First-principles data

[DFT-r2SCAN] orthorhombic MnIrSi (Pnma, orthorhombic): volume = 14.2 Å³/atom
[DFT-r2SCAN] orthorhombic ZrNbB2 (Amm2, orthorhombic): shear modulus = 172 GPa, Young's modulus = 410 GPa
[DFT (LDA)] tetragonal Cr3GaN (P-4m2, tetragonal), compare: elements: volume in LDA = 10.50 Å³ per atom, formation energy in LDA = -0.441 eV per atom, largest moment on an atom in LDA = 0.00 μB
[r2SCAN+U] triclinic Mg3Fe4V6O24 (P-1, triclinic): volume = 12.5 Å³/atom
[r2SCAN+D4] trigonal Bi4GeSe4 (P-3m1, trigonal): share of sunlight that a flat surface absorbs = 47 %, plasmonic quality −ε1/ε2 at 633 nm = 0.00, reflectance at 633 nm = 53 %, contrast of the reflectance between polarisations at 633 nm = 6 points
[Boltzmann equation in r2SCAN, with La's mass set to 45] La2InTe (Cmcm), temperature: 300, mass of: La, mass: 45.0 (remark: without scattering by electrons; metallic, and in good metals electrons carry most of the heat; the lattice part leaves out scattering by electrons, so may be too high): lattice thermal conductivity along b at 300 K by the Boltzmann equation in r2SCAN, with one element's mass changed = 4.22 W/(m K), lattice thermal conductivity along c at 300 K by the Boltzmann equation in r2SCAN, with one element's mass changed = 11.05 W/(m K)
[r2SCAN+rVV10] monoclinic HfMo2O8 (C2/m, monoclinic): volume = 14.2 Å³/atom
[r2SCAN+DMFT at 600 K with a fixed double counting] tetragonal Fe4Ni15Ge (P4/mmm, tetragonal): daylight transmittance of a metal's 10 nm film by DMFT = 26 %, paramagnet's gap in DMFT's optics = 0.0 eV, weight of the conductivity under 0.5 eV by DMFT, as a share of the bands' = 59 %, absorption coefficient at 5000 nm by DMFT = 30.1 per μm, reflectance at 5000 nm by DMFT = 85 %, solar absorptance of a flat surface by DMFT = 31.2 %
[PBEsol, with the gap widened to HSE06's] CsErS2 (R-3m) (remark: 4f levels left out): electronic permittivity with the gap widened to HSE06's = 4.6, static permittivity with the gap widened to HSE06's = 13.9
[r2SCAN+U] Cu2NiO3 (Pmmn), (021) surface: surface energy = 0.93 J/m2
[r2SCAN with the gap of HSE06, with independent particles] LiNbO3-type LiTaO3: film's extinction coefficient k at 532 nm = 0.00, film's refractive index n at 532 nm = 2.14
[r2SCAN+rVV10 with independent particles and HSE06's gap] hexagonal CdAl12O19 (P63/mmc, hexagonal), gap: HSE06, wavelength: 589, thickness: 500: spread of the onset of absorption between polarisations = 0.45 eV, absorption coefficient at 589 nm = 0.00 per μm, limiting solar efficiency of a film 500 nm thick = 0.0 %, electronic permittivity by independent particles = 3.07, Abbe number = 54.1
[DFT-r2SCAN] OsAl2 (I4/mmm): lattice thermal conductivity in its best direction at 300 K by the Boltzmann equation in r2SCAN = 23.37 W/(m K)
[DFT-r2SCAN] tetragonal Sr2GeO4 (I4/mmm, tetragonal): lattice thermal conductivity along a at 300 K by the Boltzmann equation in r2SCAN = 10.28 W/(m K), lattice thermal conductivity along b at 300 K by the Boltzmann equation in r2SCAN = 10.28 W/(m K), lattice thermal conductivity along c at 300 K by the Boltzmann equation in r2SCAN = 8.40 W/(m K), free path beyond which half of the heat is carried at 300 K by the Boltzmann equation in r2SCAN = 46.1 nm, mean lattice thermal conductivity with one isotope of each element at 300 K by the Boltzmann equation in r2SCAN = 9.71 W/(m K), share of the heat-carrying phonons' scattering that is by four-phonon collisions at 300 K by the Boltzmann equation in r2SCAN = 4.9 %
[r2SCAN+rVV10] orthorhombic Tl2Cu3GaSe4(010) surface (C222, orthorhombic): ionization energy = 3.62 eV
[DFT-r2SCAN] cubic Hf2TcAl (Fm-3m, cubic): bulk modulus = 160 GPa
[phonons at Γ and the response to a field (r2SCAN+rVV10)] NaCl-type BaPo: static permittivity, as AMSET was given it = 11.7, polar phonon's effective energy = 15 meV
[r2SCAN+rVV10] tetragonal Tb2RuPt (P4/mmm, tetragonal): volume = 20.1 Å³/atom
[DFT-r2SCAN] Li2Ni3Zn4 (P-3m1): shear modulus = 42 GPa, Young's modulus = 110 GPa
[G₀W₀@PBEsol] α-WSi2, start: PBEsol: lifetime of electrons at 2 eV by G0W0 from PBEsol = 24.5 fs, inelastic mean free path of electrons at 2 eV by G0W0 from PBEsol = 14.2 nm, lifetime of holes at 2 eV by G0W0 from PBEsol = 24.1 fs, inelastic mean free path of holes at 2 eV by G0W0 from PBEsol = 10.9 nm, inelastic mean free path of electrons at 5 eV by G0W0 from PBEsol = 3.4 nm
[DFT-r2SCAN] T2-MgAl2C2 (P-3m1, trigonal): density = 2.98 g/cm³, energy above competing phases = -32 meV/atom
[DFT-r2SCAN] GaV4S8 (F-43m): shear modulus = 51 GPa, Young's modulus = 126 GPa
[Boltzmann equation in the hybrid HSE06] tetragonal LiAlSe2 (I-42d, tetragonal): share of the lattice thermal conductivity that is tunnelling between modes at 300 K by the Boltzmann equation in HSE06 = 1.00 %, ratio of the best direction's lattice thermal conductivity to the worst's at 300 K by the Boltzmann equation in HSE06 = 1.32, lattice thermal conductivity in its worst direction at 300 K by the Boltzmann equation in HSE06 = 10.96 W/(m K), mean width of the phonons, as a share of their frequency, at 300 K by the Boltzmann equation in HSE06 = 1.20 %, mean lattice thermal conductivity at 300 K by the Boltzmann equation in HSE06 = 12.12 W/(m K), mean lattice thermal conductivity in HSE06 at 300 K in grains of 20 nm = 2.68 W/(m K)
[G0W0 with spin-orbit coupling] Ba3Ti3O6(BO3)2 (P-62m): calculated band gap = 4.13 eV
[DFT-r2SCAN] orthorhombic Hf7B6CN2 (Cmmm, orthorhombic): calculated band gap = 0.00 eV
[anisotropic Eliashberg theory in r2SCAN] rhombohedral HfZr3N4 (R-3m, rhombohedral): superconducting temperature by anisotropic Eliashberg theory in r2SCAN = 13.4 K
[DFT-HSE06] α-MoTe2: calculated least direct gap = 1.41 eV; vs lab value: smallest direct gap = 1.06 eV (spectroscopic ellipsometry)
[r2SCANh] monoclinic SrCaYRuO6 (Pc, monoclinic): band gap by r2SCANh = 2.23 eV, excess of the least direct gap over the band gap by r2SCANh = 0.18 eV
[DFT-HSE06] trigonal Ba3MnTa2O9 (P-3m1, trigonal): calculated band gap = 3.46 eV
[DFT-HSE06] monoclinic LiCdGaS3 (Cm, monoclinic): volume = 21.7 Å³/atom
[HSE06 with spin-orbit coupling where it matters, averaged at 300 K, over all directions] monoclinic AgCdInS3 (Cm, monoclinic): mean hole mass in HSE06 = 0.77 mₑ
[r2SCAN+rVV10] cubic CdZn3Se4 (P-43m, cubic): density = 5.43 g/cm³, energy above competing phases = 13 meV/atom, cohesive energy = 2.93 eV/atom